First-principles data

Compound & Symmetry & Functional & Remark & Result & experiment \\
\hline
inverse spinel cupric ferrite & #74 & DFT-LDA & - & spin moment of Cu 0.16 μB; spin moment of Fe 2.82 μB & - \\
dolerophanite (copper(II) oxysulfate) & - & HSEsol & - & spin moment of Cu 0.74 μB & ordered moment = 0.86 μB (monoclinic dolerophanite, for Cu, 1.5 K, neutron powder diffraction) \\
perovskite KCuF3 & I4/mcm & optB88-vdW & - & spin moment of Cu 0.59 μB & ordered moment = 0.54 μB (tetragonal D4h^18, for Cu, 4.2 K) \\
triclinic CuWO4 & P-1 & DFT-LDA & - & spin moment of Cu 0.49 μB & ordered moment = 0.67 μB (triclinic cuproscheelite, for Cu) \\
monoclinic CuBaB$_{2}$O$_{5}$ & #5 & HSE06 hybrid DFT & - & spin moment of Cu 0.75 μB & - \\
CuV2S4 & Fd-3m & BLYP & - & spin moment of Cu 0.00 μB; spin moment of V 1.25 μB & - \\
copper metaborate CuB2O4 & - & revPBE+D3 & - & spin moment of Cu 0.64 μB & - \\
chalcocyanite (copper sulphate) & - & DFT (PBEsol) & - & spin moment of Cu 0.55 μB & ordered moment = 0.8 μB (CuSO4 type, for Cu, neutron diffraction) \\
trippkeite copper(II) metaarsenite & - & LAK & - & spin moment of Cu 0.73 μB & - \\
orthorhombic BaHo2CuO5 & Pnma, no. 62 & revPBE & 4f moments left out & spin moment of Cu 0.54 μB & - \\
monoclinic CuHgSe$_{2}$O$_{6}$ & #14 & r2SCAN+rVV10 & - & spin moment of Cu 0.68 μB & - \\
BaTm2CuO5 & Pnma & DFT (PBEsol) & 4f moments left out & spin moment of Cu 0.53 μB & - \\
CuSiO3·H2O & R-3 & AM05 & - & spin moment of Cu 0.58 μB & - \\
T′-neodymium copper oxide & - & vdW-DF3-opt2 & 4f moments left out & spin moment of Cu 0.05 μB & ordered moment = 0.46 μB (for Cu, neutron scattering) \\
Y-211 (Y-211) & - & RPBE & - & spin moment of Cu 0.55 μB & ordered moment = 0.55 μB (orthorhombic Pnma, for Cu, neutron diffraction) \\
monoclinic copper difluoride & - & LAK & - & spin moment of Cu 0.78 μB & ordered moment = 0.75 μB (for Cu, at 1.9 K, by neutron diffraction, on a powder) \\